First-principles data

crystal & symmetry & system & functional & mean atomic volume [A^3/atom] & experiment \\
\hline
SnGeS2 & Pmn21 & - & LDA & 21.1 & - \\
orthorhombic NaCoF$_{4}$ & Cmmm, No. 65 & - & MACE-MPA-0 (machine-learned potential) & 14.2 & - \\
rhombohedral magnesium tin nitride (MgSnN$_{2}$) & R3m, No. 160 & - & MACE-MPA-0 (machine-learned potential) & 14.6 & - \\
bcc cesium & - & - & PET-OMat-S (machine-learned potential) & 114.7 & volume = 111.66 Å³/atom (78 K, diffraction) \\
orthorhombic Fe$_{2}$PtPdNi$_{4}$ & Amm2, No. 38 & -0.5% uniaxial strain along [001] & PBEsol & 11.9 & - \\
ScIn2BN4 & P3m1 & - & PBEsol & 13.0 & - \\
monoclinic PbGe$_{2}$Si$_{3}$N$_{8}$ & Pm, No. 6 & - & MACE-MPA-0 (machine-learned potential) & 12.3 & - \\
hexagonal TiMoN$_{2}$ & P-6m2, No. 187 & - & PET-OMat-S (machine-learned potential) & 9.8 & - \\
Si2SbAsTe5 & P3m1 & - & rev-vdW-DF2 & 27.8 & - \\
cadmoselite (cadmium selenide) & - & +3% uniaxial strain along [11-20] & Stillinger-Weber (force field) & 28.1 & unstrained CdSe (P63mc): volume = 28.05 Å³/atom (diffraction) \\
MnP-type PdSn & - & - & r2SCAN & 19.5 & volume = 18.74 Å³/atom (diffraction) \\
hexagonal RePt$_{9}$ & P-6m2, No. 187 & at 6 GPa & LDA & 14.4 & - \\
orthorhombic MgZn$_{3}$O$_{4}$ & Amm2, No. 38 & -3.6% uniaxial strain along [010] & rigid-ion Morse (force field) & 11.6 & - \\
tetragonal MnCoAl$_{2}$ & P4/mmm, No. 123 & +1.2% biaxial strain in the (110) plane & MACE-MPA-0 (machine-learned potential) & 12.3 & - \\
trigonal BiSbS$_{2}$ & P3m1, No. 156 & +3.6% biaxial strain in the (0001) plane & PET-OMat-S+D3(BJ) (machine-learned potential) & 26.4 & - \\
BaBiO2Br & I4mm & - & PBEsol & 22.1 & - \\